Simulation summary

We ran r²SCAN on NaO3Br [R3m, #160] (remark: doubtful) and found that its formation energy from the elements is -0.6 eV atom⁻¹. When NaO3Br (P213) is measured, the formation enthalpy is -334.1 kJ/mol (298.15 K, National Bureau of Standards evaluation of thermochemical measurements).

We ran DFT-LDA on Na3Y2LuS6 [C2/m, #12] and found that its formation energy from the elements is -2.0 eV atom⁻¹.

When Mg2FeCl6 [Fm-3m, #225] is calculated with GGA-PBEsol (remark: doubtful), the formation energy from the elements is -0.9 eV atom⁻¹.

When HfZr2CN2 [P3m1, #156] is calculated with GGA-PBE, the formation energy from the elements is -1.5 eV atom⁻¹.